Simulation summary

1. HfZr3O8 in I-42m: rev-vdW-DF2 computed band gap 4.13 eV
2. matlockite PbFCl in P4/nmm, (100) facet, 6.0 Å slab: PBE computed minimum direct band gap 3.456 eV [observed: bulk PbFCl (P4/nmm): band gap = 5.2 eV (single crystal, reflection spectroscopy)]
3. Hf3ZrC4 in Pm-3m: r²SCAN B_0 242 GPa
4. Cu3Al in P21/m, (010) facet, 6.7 Å slab: r²SCAN computed band gap 0.00 eV